Computed values

Compound	Space group	System	Theory	Remark	Result	experiment
ordered Sn0.5Ge3.5Hf3	C2/m	-	DFT-r2SCAN	-	computed band-gap energy 0.00 eV	-
Fe3RuW2	Ama2	under biaxial strain of +1% in the (010) plane	MACE-MPA-0 (machine-learned potential)	-	atomic volume 13.0 Å³/atom	-
W2GeSiO8	Cmm2	-	DFT-PBE	-	density of states within about 0.4 eV of the Fermi energy 0.315 states/eV per atom	-
ordered Cd0.5Zn0.5Te	P-4m2	uniaxially strained by +1.6% along [001]	MS2	-	atomic volume 31.0 Å³/atom	-
delafossite RhCuO2	R-3m	ε_biax = +3.6% in the (0001) plane, all other strains zero	SCAN	-	computed lowest direct bandgap 1.481 eV	-
RbVF3	P63/mmc	-	DFT-PBE	-	atomic volume 18.1 Å³/atom	RbVF3 (Pm-3m): volume = 14.63 Å³/atom (diffraction)
ordered InP0.6Sb0.4	I-4m2	-	DFT-PBEsol	-	atomic volume 28.8 Å³/atom	-
In4Sb3Bi	Pmm2	-	DFT-PBEsol	-	longest Sb–neighbour distance in the first coordination sphere 2.834 Å	-
Ga2La	P6/mmm	-	DFT-PBEsol	-	ρ_calc 6.675 g cm⁻³; nearest-neighbor distance averaged over all atoms 2.744 Å; unit-cell edge length a 4.274 Å; cell parameter along the c axis 4.377 Å; average La-site bond length (12 nearest neighbors) 3.298 Å	a = 4.32, c = 4.416 Å (AlB2 type)
WSeTe	-	isolated sheet	DFT-PBEsol	doubtful	E_vac − E_CBM 3.87 eV	-
MnMg4O5	R-3m	uniaxially strained by +0.8% along [0001]	rigid-ion Morse (force field)	-	atomic volume 9.8 Å³/atom	-
KLi6BiO6	R-3m	+1% uniaxial strain along [1-100]	PBE+D4	-	atomic volume 11.1 Å³/atom	unstrained KLi6BiO6 (R-3m): volume = 10.65 Å³/atom (293 K, diffraction)
cubic Ba2BiTaO6	Fm-3m	+2% uniaxial strain along [111]	PET-MAD-S 1.6 (machine-learned potential)	-	atomic volume 16.0 Å³/atom	-
Cu3Au-type PbPt3	-	at the lattice parameters of Pt3Sn	SevenNet-l3i5 (machine-learned potential)	-	incompressibility 236 GPa	-
CoRh	P-6m2	under biaxial strain of -2% in the (0001) plane	DFT-PBE	-	total magnetic moment per atom 1.24 μB/atom	-
PtTe	P6_3/mmc	-	optB86b-vdW	-	density of states within about 0.2 eV of the Fermi energy 0.559 states/eV per atom; average v_F 6.423 10⁵ m/s	-